DFT results

r²SCAN gives indium monoxide (space group I4/mmm) (under 2 GPa pressure) a unit cell dimension a of 3.897 angstrom, a unit cell dimension c of 9.454 angstrom, a density ρ of 6.053 g/cm^3, a nearest-neighbor distance averaged over all atoms of 2.187 angstrom, a shortest In–neighbor distance in the first coordination shell of 2.187 angstrom and a longest center-to-vertex distance in the In coordination polyhedron of 2.187 angstrom.
r²SCAN predicts that Ag$_3$Se$_4$V (space group P-43m) has a harmonic mean of the directional hole effective masses of 0.628 m0.
Experimentally, unstrained Ba2O5Tl2 (Pnma) has a volume of 18.17 Å³/atom (diffraction). r²SCAN predicts that Ba$_2$O$_5$Tl$_2$ (space group Ima2) (biaxial ε$_∥$ = -2.4%, (001) plane) has a volume of 17.8 Å³/atom.
GGA-PBEsol predicts that NbSi$_2$TaW$_2$ (space group Fmm2) (keeping the HfTaW$_2$Si$_2$ lattice) has a D(E) averaged from about 0.2 eV below to about 0.2 eV above E$_F$ of 0.777 states/eV per atom, an isotropically averaged Drude plasma energy of 4.181 eV and a direction-averaged resistivity scaling figure of merit (ρ$_{0λ}$) of 10.78 10⁻¹⁶ Ω m².
r²SCAN gives AgAsBa$_2$ (space group R3m) a formation enthalpy of -0.83 eV atom⁻¹.
When Si0.5Ge0.5 (alloy, amorphous) is measured, the optical gap is 1.45 eV (film, hydrogenated a-Si,Ge:H, about 50 at.% Ge, glow discharge, Tauc plot). M06-SX gives SiGe (space group Fmmm) a computed energy gap of 0.30 eV.
PET-MAD-S 1.6+D3(BJ) (machine-learned potential) predicts that Ba$_2$Cl$_6$CsNa (space group R3) has a formation enthalpy of -2.62 eV atom⁻¹.
GGA-PBEsol gives C$_2$NbVW$_2$ (space group Pm) a D(E) averaged from about 0.2 eV below to about 0.2 eV above E$_F$ of 0.431 states/eV per atom, a G$_{VRH}$ of 162.9 GPa, a Hill-averaged Young's modulus of 409.6 GPa, an isotropically averaged Drude plasma energy of 5.248 eV, a direction-averaged resistivity scaling figure of merit (ρ$_{0λ}$) of 10.21 10⁻¹⁶ Ω m² and a polycrystalline Poisson's ratio ν (Hill average) of 0.257.
r²SCAN+rVV10 gives Ni$_3$PdSi$_4$ (space group Amm2) (biaxial ε$_∥$ = +2%, (100) plane) a computed energy gap of 0.00 eV.
r²SCAN gives SrBi2Al2O7 (space group R32) an ε$_s$ of 11.7.
GGA-PBEsol predicts that MgHf2C (space group R3m) has a bulk modulus B$_0$ of 102 GPa.
HSE predicts that La2Cu2Zn (space group Immm) has a D(E) averaged from about 0.2 eV below to about 0.2 eV above E$_F$ of 0.591 states/eV per atom.
MACE-MPA-0 (machine-learned potential) predicts that CoRu$_3$Sn$_8$ (space group P422) has a volume of 19.5 Å³/atom.
r²SCAN predicts that Ba$_2$O$_6$YZr (space group C2/m) (biaxial ε$_∥$ = -1.2%, (001) plane) has a volume of 15.7 Å³/atom.
LDA gives CdF$_2$I$_2$Rb$_2$ (space group I4/mmm) (biaxial ε$_∥$ = -1.5%, (001) plane) a computed direct gap E$_g$,dir of 2.201 eV.
PBEsol+D3(BJ) predicts that ILi$_4$N (space group P4/nmm) (remark: doubtful: the gap is so narrow that the bands may be crossed or inverted) has a computed direct gap E$_g$,dir of 0.221 eV.